compound & space group & system & method & remark & result & measured \\
\hline
orthorhombic TaPd$_2$ & No. 63 & +1.6% equibiaxial strain in (001), other strain components zero & PBEsol & - & lowest optical phonon at the zone centre (negative if imaginary) 39.27 cm⁻¹ & - \\
hexagonal V$_3$AlC$_2$ & No. 194 & - & PBEsol & - & elastic constant C33 388.8 GPa; elastic constant C44 171.8 GPa; Poisson's ratio (Hill average) 0.194; longitudinal speed of sound in a polycrystal 9.029 km/s; transverse speed of sound in a polycrystal 5.566 km/s; elastic Debye temperature 829.9 K & - \\
orthorhombic germanium dioxide & No. 33 & +0.5% [100] uniaxial strain & HSE06 & - & calculated smallest direct gap 5.777 eV; energy relative to the unstrained cell 0.059 meV/atom; uniaxial stress, positive in tension 0.232 GPa & unstrained GeO2 (rutile, P42/mnm): band gap 4.68 eV (10 K, optical absorption) \\
La4SnSe2S & I4/mmm & - & LDA & doubtful: it includes the strain energy of another functional's geometry & energy of formation -1.75 eV per atom & - \\
trigonal Ta$_2$SiGe$_3$ & No. 156 & - & optPBE-vdW & - & density of states within about 0.2 eV of the Fermi level 0.801 states/eV per atom & - \\
rhombohedral Hf$_2$V$_3$Mn & No. 166 & - & optPBE-vdW & - & lowest optical phonon at the zone centre (negative if imaginary) 140.8 cm⁻¹ & - \\
monoclinic strontium carbonate & No. 12 & - & HSE06+BSE & - & binding energy of the lowest direct exciton 2.152 eV; refractive index at 589 nm with excitons 1.734 & SrCO3 (Pnma): refractive index 1.61 (at 589 nm) \\
rhombohedral NaGeCl$_3$ & No. 161 & +2.25% equibiaxial strain in (0001) & HSE06 & - & calculated smallest direct gap 5.039 eV & - \\
orthorhombic Al$_2$Te$_5$ & No. 36 & +2% equibiaxial strain in (001) & r2SCAN+D3(BJ) & without LO-TO splitting & top optical phonon 382 cm⁻¹ & - \\
tetragonal ZrNb$_5$C$_6$ & No. 123 & - & PET-MAD-S 1.6 (machine-learned potential) & - & shear modulus (Hill average) 146.0 GPa; Young's modulus (Hill average) 368.5 GPa; elastic constant C11 448.5 GPa; elastic constant C12 224.4 GPa; elastic constant C13 100.6 GPa; elastic constant C33 572.7 GPa & - \\
Y2Sc2AlN5 & Immm & - & RS-DDH & - & calculated smallest direct gap 1.560 eV & - \\
tetragonal YAgCu & No. 107 & - & HSE12s & - & calculated band gap 0.00 eV & - \\
tetragonal CaNiC & No. 131 & - & SevenNet-0 (machine-learned potential) & - & volume 15.3 Å³ per atom & - \\
orthorhombic YSc$_2$InN$_4$ & No. 47 & +0.75% equibiaxial strain in (010) & vdW-DF-cx & - & calculated band gap 0.68 eV & - \\
trigonal HgGeS & No. 156 & -2.4% equibiaxial strain in (0001) & LDA (VWN) & - & calculated band gap 0.55 eV & - \\
monoclinic Au$_2$GeS$_3$ & No. 9 & - & PBEsol & - & volume 21.6 Å³ per atom & - \\